First-principles data

CsRbCl2 in P4/mmm, tetragonal, (110) surface, 10.1 Å thick film / DFT (PBEsol) / electron affinity 1.18 eV
carbon (C) in R-3m, rhombohedral, 2D form, 3-layer stack / DFT-LDA / electron work function 4.53 eV [experiment: C (graphene, P63/mmc): work function 4.31 eV (monolayer, film, 300 K, scanning Kelvin probe microscopy with gold-calibrated tip)]
In2GaAl2N5 in Cm, monoclinic / PET-OMat-S+D3(BJ) (machine-learned potential) / longitudinal wave velocity of the polycrystalline aggregate 7.033 km s⁻¹ / transverse elastic wave velocity in the polycrystal 3.960 km s⁻¹ / Debye characteristic temperature from elastic data 564.8 K
HfSn3O8 in C222, N substituting for O (site 3 of 3), 4.17% N / r2SCAN meta-GGA / unit-cell edge length a 5.653 Å / length of lattice vector b 10.39 Å / c 5.653 Å / average distance from the impurity site to the 3 nearest atoms 2.117 Å / per-atom volume change ΔV/V0 0.583 %
AlNbN2 in R-3m, rhombohedral, (11-20) surface, 8.7 Å thick film / PET-MAD-S 1.6 (machine-learned potential) / surface energy σ 2.77 J/m2
β-trisilicon tetranitride in P63/m, hexagonal, substitutional sulfur impurity at the nitrogen site (site 2 of 2), substituted fraction x = 1/16 / DFT-LDA / total spin moment ms of the cell 1 Bohr magnetons / maximum site-projected spin moment 0.360 Bohr magnetons
niobium monophosphide (NbP) in I41md, tetragonal, (110) surface, 8.3 Å thick film / PW91 / electron work function 3.99 eV
In4GaAs5 in Imm2, orthorhombic, (100) surface, 6.5 Å thick film / DFT (PBEsol) / calculated Eg^dir 0.697 eV [experiment: In0.8Ga0.2As (alloy, zinc blende, F-43m): band gap 0.51 eV (film, 300 K, photoluminescence)]
InGa2Al3N6 in P1, neutral Ga vacancy (site 1 of 2), 24-atom cell / r2SCAN meta-GGA / mean radial displacement of the defect's first coordination shell (positive outward) 0.232 Å / maximum host-atom displacement Δr_max 0.282 Å
Hf2VC3 in P2/m, monoclinic / DFT (PBEsol) / average DOS within approximately ±0.4 eV of the Fermi level 0.346 states/eV per atom
Na3TlTe3 in Pm-3m, cubic / r2SCAN meta-GGA / ΔEf -0.65 eV/atom
ZnGeAs2, (110) film, about 8 Å thick / DFT-LDA / calculated bandgap energy 0.30 eV
CdS in P63/mmc / HSE06@PBE / calculated bandgap energy 1.50 eV [experiment: CdS (phase not stated): band gap 2.42 eV (direct, bulk)]
BaSeS in Cc, monoclinic, (010) surface, 4.8 Å thick film / PBE+D3(BJ) / electron affinity 3.83 eV
In2GaAlN4 in Pm, monoclinic, neutral gallium vacancy, 32 atoms/cell / DFT (PBE) / total spin moment ms of the cell 3.001 Bohr magnetons / maximum site-projected spin moment 0.428 Bohr magnetons
GeSb2SeTe3 in R3m, rhombohedral, 2D form, 1 monolayer / rVV10 / ΔEf -0.06 eV/atom